| crystal | space group | system | method | calculated band gap Eg [eV] | measured |
|---|---|---|---|---|---|
| UCrO₄ (uranium chromium oxide) | P2₁/c | - | hybrid DFT (HSE06) | 3.2 | - |
| intermetallic BaPtNiAl₅(1 0 0) surface | Imm2 | d_slab = 10.3 Å | SOGGA | 0.0 | - |
| intermetallic Ca₃Ga₄Al₂ | C2/m | - | HSEsol | 0.0 | - |
| Sc5In2Al | I4/mmm | (100) surface, 4.5 Å film | DFT (LDA) | 0.0 | - |
| Nb5Mn4Ru | P4/mmm | (110) surface, 8.6 Å film | hybrid DFT (HSE06) | 0.0 | - |
| ScAsS | P4/nmm | (100) surface, 5.5 Å film | HISS | 0.0 | - |
| Sr₃Ga₂O₆ (strontium gallium oxide) | I4/mmm | (1 0 1) slab, d_slab = 3.8 Å | DFT-PBEsol | 2.0 | - |
| 4H hexagonal Ag(112̄0) surface | - | d_slab = 8.6 Å | HSE03 | 0.0 | bulk Ag (Fm-3m): band gap 0 eV (a metal, no gap) |
| VIr8 | - | (110) film, about 11 Å thick ({100} on the underlying cubic axes) | hybrid DFT (HSE06) | 0.0 | - |
| intermetallic NbRh(1 0 1) surface | P4/mmm | d_slab = 4.6 Å | WC | 0.0 | bulk NbRh (L1_0, P4/mmm): band gap 0 eV (a metal, no gap) |
| In₄Sn₄Bi₃Sb (indium tin bismuth antimonide) | P4̄3m | - | hybrid DFT (HSE06) | 0.0 | - |
| intermetallic AuBi(1 1 0) surface | Fm3̄m | d_slab = 18.6 Å | hybrid DFT (HSE06) | 0.0 | - |
| Br1 I1 Li2(1 1 0) surface | I4̄2d | d_slab = 6.4 Å | r2SCAN+D4 | 5.2 | - |
| RbHgSbSe3 | P21/c | (001) surface, 12.6 Å film | HISS | 2.2 | bulk RbHgSbSe3 (P21/c): band gap 1.7 eV (powder, diffuse reflectance) |
| Co₄LiZnGe₂ (cobalt lithium zinc germanide) | P4/mmm | - | HSEsol | 0.0 | - |
| As4 Ga5 In3 P4 | Cm | - | GW (G0W0 from r2SCAN) | 1.3 | - |
| intermetallic CaLaCuGa(1 1 0) surface | F4̄3m | d_slab = 12.8 Å | DFT-PBEsol | 0.0 | - |
| SrScAs (strontium scandium arsenide) | P4/nmm | (1 0 1) slab, d_slab = 11.6 Å | DFT (r2SCAN) | 0.0 | - |
| La₂SnO₅ (lanthanum tin oxide) | Pbam | - | DFT-PBEsol | 2.2 | - |
| intermetallic IrBi₂ | C2/m | - | hybrid DFT (HSE06) | 0.0 | IrBi2 (monoclinic, P21/c): band gap 0 eV (a metal, no gap) |
| Cd4Hg4TeS7 | P1 | - | hybrid DFT (HSE06) | 1.0 | - |
| intermetallic CaLaZnIn(1 1 0) surface | F4̄3m | d_slab = 5.3 Å | hybrid DFT (HSE06) | 0.0 | - |
| intermetallic IrRhIn₂(1 1 0) surface | Fm3̄m | d_slab = 9.1 Å | hybrid DFT (HSE06) | 0.0 | - |
| intermetallic FePtCu₂(1 1 0) surface | P4mm | d_slab = 5.7 Å | DFT (LDA) | 0.0 | - |
| intermetallic Sc₃AgIn₂(1 1 0) surface | P4/mmm | d_slab = 7.1 Å | DFT (r2SCAN) | 0.0 | - |
| Au2Sb | P63/mmc | (0001) surface, 8.6 Å film | rVV10 | 0.0 | - |
| intermetallic Y₃Au₂Ag₃(101̄0) surface | P6̄2m | d_slab = 19.1 Å | r2SCAN+SOC | 0.0 | - |
| Se2 Te1 | R3̄m | 2D sheet, 1 monolayer | HISS | 1.0 | - |
| intermetallic BaSrPtZn | R3m | - | hybrid DFT (HSE06) | 0.0 | - |
| CdMg₃Zn₂O₆ (cadmium magnesium zinc oxide) | Cm | - | HSE06@PBE | 3.1 | - |
| Mo1 S2 Te2 Zr1 | Cm | 2D sheet, 2 monolayers | r2SCAN+rVV10 | 0.0 | - |
| NbO2F | Imma | - | DFT (r2SCAN) | 2.3 | NbO2F (ReO3 type, Pm-3m): optical gap 3.1 eV (diffuse reflectance) |